PBEsol predicts that a (110)-oriented surface of barium magnesium germanide (BaMgGe) in P2_13, No. 198 (d_slab = 10.2 Å) has a surface energy γ of 0.61 J/m2.

r²SCAN predicts that a Bi substitutional on Sn (Bi_Sn) in Sc3RuCo2Sn3 intermetallic in P-62m, No. 189 (1/9 substitution) has a D(E) averaged from about 0.4 eV below to about 0.4 eV above EF of 0.560 states/eV per atom, a spin polarisation near the Fermi level of -25.27 %, a cell spin magnetic moment of 3.534 μB and a largest atomic spin magnetic moment of 1.374 μB.

r2SCAN+D3(BJ) gives In2CdGa5Se6S2 in Cm, No. 8 (middle dopant–dopant configuration) a shortest Cd–Cd distance of 3.837 Å.

r2SCAN+rVV10 predicts that Ti4Co5Ag intermetallic in P4/mmm, No. 123 (remark: doubtful: it includes the strain energy of another functional's geometry) has a formation energy from the elements of -0.16 eV atom⁻¹.

OFR2 gives Ni2Pt2Al5Si3 in Fmm2 (remark: doubtful: it includes the strain energy of another functional's geometry) a formation energy from the elements of -0.65 eV atom⁻¹.

PBEsol predicts that a (11-20) film of TiCoAl2 intermetallic (~8 Å thick, indexed on the ordered crystal's axes, outermost Al replaced by Cu) has a D(E) averaged from about 0.2 eV below to about 0.2 eV above EF of 1.103 states/eV per atom, a spin polarisation near the Fermi level of -21.84 % and a largest atomic spin magnetic moment of 1.466 μB.

HSEsol predicts that a (11-20)-oriented surface of MgCd2Se2Te in P3m1, No. 156 (d_slab = 8.7 Å) has an electron affinity χ of 3.79 eV.

LDA gives a sheet of zirconium tantalum telluride (Zr3TaTe8) in R-3m, No. 166 (1L nanosheet) (remark: doubtful) a D(E) averaged from about 0.2 eV below to about 0.2 eV above EF of 0.381 states/eV per atom.

rVV10 gives CaSb2F12 in C2, No. 5 a lowest ω_opt(Γ) (< 0 if imaginary) of 52.06 1/cm.

HSE06 predicts that Ge substituting for C in Si5C in P-3m1 (1 in 6) has a D(E) averaged from about 0.4 eV below to about 0.4 eV above EF of 0.020 states/eV per atom.

PBEsol gives a Cd substitutional on Ga (Cd_Ga) (site 1 of 4) in Ga4Al4NP7 in P1, No. 1 (1/8 substitution) (remark: doubtful: it relaxed to a cell whose proportions differ from the given one's by over 8%) a calculated energy gap between occupied and unoccupied states of 0.000 eV.

r2SCAN-L gives a vanadium substitutional on Ta in tantalum sulfide (TaS2) in R-3m, No. 166 (1/8 substitution) a D(E) averaged from about 0.4 eV below to about 0.4 eV above EF of 0.466 states/eV per atom, a spin polarisation near the Fermi level of 15.95 % and a largest atomic spin magnetic moment of 1.837 μB.

PBEsol gives a (110)-oriented surface of rubidium actinium osmium oxide (Rb2AcOsO6) in Fm-3m, No. 225 (d_slab = 12.3 Å) a surface energy γ of 0.78 J/m2.

PBEsol gives a (10-10)-oriented surface of HfAu2Al intermetallic in P6_3/mmc, No. 194 (d_slab = 7.6 Å) a work function Φ of 4.38 eV.

HSE06 gives the (110) surface of Sr2MgAu in P4/mmm (16.1 Å film) a D(E) averaged from about 0.2 eV below to about 0.2 eV above EF of 0.702 states/eV per atom.

LDA predicts that the (11-20) surface of Ge2SeTe in R3m (8.2 Å film) has an IP of 5.08 eV.

SCAN gives a neutral vacant In site (Va_In) in In2TeS4 in I4/m, No. 87 (28-atom simulation cell) a calculated max. energy gap near EF of 1.188 eV and a calculated energy gap between occupied and unoccupied states of 0.153 eV.

r²SCAN gives a (100) film of Fe2Pt2Ni5 intermetallic (~12 Å thick, indexed on the ordered crystal's axes, outermost Ni replaced by Pd) a calculated VBM–CBM gap of 0.00 eV.

PET-MAD-S 1.6 (machine-learned potential) predicts that a neutral vacant Mg site (Va_Mg) (next to 6 Mg, 4 Sc and 2 Zr) in Mg3ScZr2 intermetallic in C2/m, No. 12 (36-atom cell, μi = μi(pure element)) has a formation energy of 1.47 eV.

r2SCAN+SOC predicts that a Sn substitutional on In (Sn_In) (12-fold site) in Ag7Cu2In3 intermetallic in Pm, No. 6 (1/9 substitution) has a D(E) averaged from about 0.4 eV below to about 0.4 eV above EF of 0.285 states/eV per atom.

r2SCAN+D3(BJ)-ATM gives the (11-20) surface of Ti3AgS6 in R-3 (8.8 Å film) a calculated VBM–CBM gap of 0.00 eV.

HISS+SOC predicts that a (100)-oriented surface of Ba2MgB2S6 in C2/m, No. 12 (d_slab = 9.9 Å) has a calculated smallest direct gap of 3.220 eV.

PBEsol predicts that β-NiMn has a volume per atom of 11.8 Å3/atom. Experiment gives it a volume of 13.23 Å³/atom (diffraction).

PBEsol predicts that a (110)-oriented surface of CoNiZn2 intermetallic in Fm-3m, No. 225 (d_slab = 8.0 Å) has a surface energy γ of 1.94 J/m2.